First-principles data

Formula  Symmetry  Case  Theory  Cell volume per atom [Å3/atom]  experimental value
TiPt2S5Se  Cm, no. 8  under uniaxial strain of +1.5% in the [100] direction  rev-vdW-DF2  19  -
MoCuAl2  P4/mmm  -1.2% biaxial strain in the (100) plane  LDA  13  -
Tl3AsS3  R3m, no. 160  -1.6% isotropic strain within the (0001) plane  LDA  24  unstrained Tl3AsS3 (R3m): volume 26.41 Å³/atom (diffraction)
ScAu4Sn  F-43m, no. 216  -  GGA-PBEsol  19  -
V2CTe  P63/mmc, no. 194  -  GGA-PBEsol  13  -
LaF3  P63/mmc  -  r²SCAN  14  volume 13.70 Å³/atom (diffraction)
C9H5N  P-1, no. 2  under 1.5 GPa  r²SCAN+D3(BJ)  10  C9H5N (P-1) at ambient pressure: volume 11.57 Å³/atom (173 K, diffraction)
Au2AlBSe4  I-4, no. 82  -  PBEsol+D3  21  -
Hf3CoNi2Si3  P3m1, no. 156  under uniaxial strain of +1.5% in the [0001] direction  GGA-PBEsol  16  -
Au2Si  Fm-3m  -  PET-OMat-S (machine-learned potential)  18  -
PdPtCu4Zn6  I4/mmm, no. 139  -  PET-OMat-S (machine-learned potential)  14  -
Zr2TaVGe2  Immm, no. 71  -  r²SCAN+SOC  18  -